Simulation summary

At the LDA level, dicalcium silicide (Fm-3m) (compare: structure) shows a DFT-LDA atomic volume of 28.62 Å³ per atom and a formation energy in the local density approximation of -0.491 eV per atom. Experimentally, Ca2Si (Pnma) has a formation enthalpy of -168 kJ/mol (powder, 298 K, Knudsen effusion mass spectrometry and microbalance).